DFT results

Experiment gives Cu2CdGeS4 (Pmn21) a volume of 19.85 Å³/atom (diffraction).
Q: What does r²SCAN+rVV10 give for wurtzite-stannite Cu2CdGeS4 [Pmn21]?
A: The volume is 19.5 Å³ per atom.

Q: What does MS2 give for Ir2S3 [Pbcn, #60]?
A: The unit cell dimension a is 8.462 Å, the length of lattice vector b is 6.011 Å and the cell parameter along the c axis is 6.148 Å.

In the lab, HK (Fm-3m) shows a volume of 23.15 Å³/atom (diffraction).
Task: estimate the r²SCAN+D4 result for HK [Fm-3m, #225].
Answer: volume 22.3 Å³ per atom

As measured, CHf2In (P63/mmc) has a Debye temperature of 330 K (211 MAX phase, calorimetric).
Q: What does AM05 give for CHf2In MAX phase [P63/mmc, #194]?
A: The speed of sound for longitudinal waves is 4.86 km s⁻¹, the transverse sound speed cT is 2.94 km s⁻¹ and the θD is 375 K.

Experimentally, ErPt3 (Pm-3m) has a volume of 16.63 Å³/atom (diffraction).
Q: What does vdW-DF2 give for L12 ErPt3?
A: The volume is 19.1 Å³ per atom.

Q: What does DFT (PBEsol) give for CoBr2 [P-3m1]?
A: The polycrystalline shear modulus G is 9.17 GPa, the effective isotropic Young modulus Y is 22.8 GPa, the ν_iso is 0.246, the C11 is 65.4 GPa, the C12 is 17.9 GPa and the C13 is 3.8 GPa.

Experiment gives Al5O12Y3 (Ia-3d) a bulk modulus of 180 GPa.
Task: estimate the rev-vdW-DF2 result for Al5O12Y3 garnet.
Answer: B0 177 GPa

Task: estimate the revPBE+D3 result for Ge2Os [C2/m, #12].
Answer: unit cell dimension a 8.992 Å, length of lattice vector b 3.073 Å, cell parameter along the c axis 7.653 Å and interaxial angle β 119.15 degrees

Q: What does PBE0 give for Mo3Sb7 [Im-3m]?
A: The volume is 21.7 Å³ per atom.

Task: estimate the HSE06+D3 result for dwornikite (NiSO4·H2O) (remark: D3 may have made this false; near a switch in D3).
Answer: polycrystalline shear modulus G 35.7 GPa, effective isotropic Young modulus Y 91.6 GPa, ν_iso 0.283, C11 173 GPa, C12 72.9 GPa and C13 40.6 GPa

Task: estimate the revTPSS result for CdCsSe3Y [Cmcm, #63].
Answer: E_form -1.45 eV atom⁻¹

Measurements on PtY (Pnma) find a formation enthalpy of -208 kJ/mol (powder, direct synthesis calorimetry at 1473 K).
Q: What does revPBE+D3 give for FeB-type PtY?
A: The E_form is -1.18 eV atom⁻¹.